First-principles data

## IrCo in P-3m1
LDA results
magnetic moment per atom: 0.77 μB/atom

## Sc₂CoIn in #123
r2SCAN results
magnetic moment per atom: 0.25 μB/atom

## V4CuTe8 in F-43m, (001) surface, 10.7 Å film
PBEsol results
magnetic moment per atom: 0.44 μB/atom

## Co₂Zn₂Ga (1 0 0) in #127, slab thickness = 5.9 Å
r2SCAN results
remark: doubtful: this method may have relaxed the cell to another structure than the given one
magnetic moment per atom: 0.56 μB/atom

## Ta₂Nb₂CrN₅ (1 1 0) in #107, slab thickness = 6.5 Å
r2SCAN results
remark: not the ground state
magnetic moment per atom: 0.31 μB/atom

## WMn₂Ga (1 1 0) in #225, slab thickness = 4.1 Å
PBEsol results
magnetic moment per atom: 0.76 μB/atom

## TiWMoCo5 in Amm2
PBEsol results
magnetic moment per atom: 0.08 μB/atom

## IrIn2BiO8 in Cmmm, (010) surface, 3.5 Å film
r2SCAN+rVV10 results
remark: not the ground state
magnetic moment per atom: 0.17 μB/atom

## MnGa₁₂ in #204
HSE12s results
magnetic moment per atom: 0.26 μB/atom

## Ni₅Sn in #65
PBEsol+SOC results
remark: doubtful
magnetic moment per atom: 0.00 μB/atom

## TlMnCl₃ in #62
r2SCAN+rVV10 results
magnetic moment per atom: 1.00 μB/atom

## MnSn4Te5 in I4, (110) surface, 20.7 Å film
EV93 results
remark: not the ground state
magnetic moment per atom: 0.50 μB/atom

## hexagonal GdPdAl
HSE06 results
magnetic moment per atom: 2.46 μB/atom

## MgCoSn in #129
HSE06 results
magnetic moment per atom: 0.59 μB/atom

## SrAgVTe₃ (1 0 0) in #11, slab thickness = 7.6 Å
mBEEF results
magnetic moment per atom: 0.33 μB/atom

## Ni₃Fe (0001) in #194, slab thickness = 4.0 Å
HSE06 results
remark: doubtful: the run may have ended in a false, metastable or unconverged electronic or spin state
magnetic moment per atom: 1.49 μB/atom

## Ti₃NbCo₈Al₄ in #221
AM05 results
magnetic moment per atom: 0.26 μB/atom

## CeRuAsO (1 0 0) in #129, slab thickness = 12.2 Å
PBEsol results
magnetic moment per atom: 0.14 μB/atom

## Gd₂ZrO₅ (0 0 1) in #63, slab thickness = 5.4 Å
PBEsol results
magnetic moment per atom: 1.75 μB/atom

## Ca2VO4, (010) film, about 14 Å thick (on the ordered crystal's own axes)
BEEF-vdW results
magnetic moment per atom: 0.14 μB/atom

## PtFe in #51
HSE06 results
magnetic moment per atom: 1.84 μB/atom
experimental value: PtFe (P4/mmm): net moment 1.7 μB/atom

## Co₅Pd₃ (11-20) in #160, slab thickness = 3.9 Å
PBEsol results
magnetic moment per atom: 1.31 μB/atom

## Nb₂CoNi₃ (10-10) in #194, slab thickness = 12.3 Å
HISS results
magnetic moment per atom: 0.78 μB/atom

## NaVF₄ (0 0 1) in #14, slab thickness = 7.3 Å
HSE06 results
magnetic moment per atom: 0.33 μB/atom

## VMnFeGa (1 1 0) in #216, slab thickness = 4.0 Å
PBEsol results
remark: doubtful
magnetic moment per atom: 0.59 μB/atom

## CoIn₂Te₄ in #5
PBEsol results
magnetic moment per atom: 0.37 μB/atom

## Fe₂Pt₅Ni₃ in #123
PBEsol results
magnetic moment per atom: 0.94 μB/atom

## ZrTi₂V₂N₅ (1 1 0) in #139, slab thickness = 6.4 Å
HSE06 results
magnetic moment per atom: 0.34 μB/atom

## FeCuO in #129, ultrathin sheet, 2-layer stack
LDA results
remark: not the ground state
magnetic moment per atom: 1.01 μB/atom

## Nb₅CrMn₄ in #123
HSE12 results
magnetic moment per atom: 0.11 μB/atom

## CoPd₃Ni₃ (1 1 0) in #44, slab thickness = 10.6 Å
r2SCAN results
magnetic moment per atom: 0.79 μB/atom

## YMnSiN in P4/nmm
PBEsol results
magnetic moment per atom: 0.30 μB/atom